1. MgIrCuBe in F-43m: r2SCAN volume 12.5 Å³ per atom
2. TmPtOS2Cl in P-3m1: vdW-DF-cx volume 18.5 Å³ per atom
3. Na$_{3}$PO$_{4}$ in P2$_{1}$3: r2SCAN volume 12.4 Å³ per atom
4. cubic Laves phase SrPd2 in Fd-3m: PBEsol volume 19.6 Å³ per atom [measured: volume = 19.77 Å³/atom (diffraction)]
5. NiGeS in P2$_{1}$3: r2SCAN volume 14.8 Å³ per atom
6. MgIn$_{2}$Te$_{4}$ in Pmn2$_{1}$: r2SCAN+rVV10 volume 35.1 Å³ per atom
7. CsSnS$_{3}$ in P-1: r2SCAN+rVV10 volume 30.2 Å³ per atom
8. CoNi$_{2}$Ga$_{2}$Ge in Cmmm: r2SCAN volume 13.8 Å³ per atom
9. LiSrIBr$_{2}$ in P6$_{3}$/mmc: r2SCAN volume 33.8 Å³ per atom
10. Na2LiB3O6 in C2/c: r2SCAN volume 10.2 Å³ per atom
11. PbHfO$_{3}$ in P4mm: HSE06 volume 14.3 Å³ per atom [measured: PbHfO3 (Pbam): volume = 13.97 Å³/atom (diffraction)]
12. RbTl$_{2}$BSe$_{3}$ in P2$_{1}$: r2SCAN+rVV10 volume 28.5 Å³ per atom
13. NaLaCdO3 in Imm2: HSE06 volume 14.6 Å³ per atom
14. NaLi$_{3}$(NO$_{3}$)$_{4}$ in R32: r2SCAN volume 10.3 Å³ per atom
15. K$_{2}$ZnSbCl in P6$_{3}$/mmc: HSE06 volume 31.9 Å³ per atom
16. elpasolite K$_{2}$LiAlF$_{6}$: r2SCAN volume 11.9 Å³ per atom [measured: volume = 12.06 Å³/atom (diffraction)]
17. Nb$_{2}$VRu$_{3}$ in Pmma: r2SCAN+rVV10 volume 14.9 Å³ per atom
18. Pb(OH)$_{2}$ in C2/c: r2SCAN+rVV10 volume 12.0 Å³ per atom
19. Pb2SiO4 in C2: r2SCAN volume 18.1 Å³ per atom [measured: volume = 16.01 Å³/atom (diffraction)]
20. rhombohedral K2Sn2O3 in R-3m: r2SCAN+rVV10 volume 20.7 Å³ per atom [measured: volume = 21.28 Å³/atom (diffraction)]
21. BaCu$_{2}$SnSe$_{4}$ in Ama2: r2SCAN volume 26.7 Å³ per atom [measured: volume = 26.37 Å³/atom (298 K, diffraction)]
22. Li$_{2}$Pd$_{3}$Cu$_{2}$ in P-3m1: r2SCAN volume 13.3 Å³ per atom
23. MgIr$_{4}$Al$_{3}$ in Im-3m: r2SCAN volume 13.6 Å³ per atom
24. In$_{2}$HSe$_{3}$Cl in Cm: r2SCAN+rVV10 volume 27.3 Å³ per atom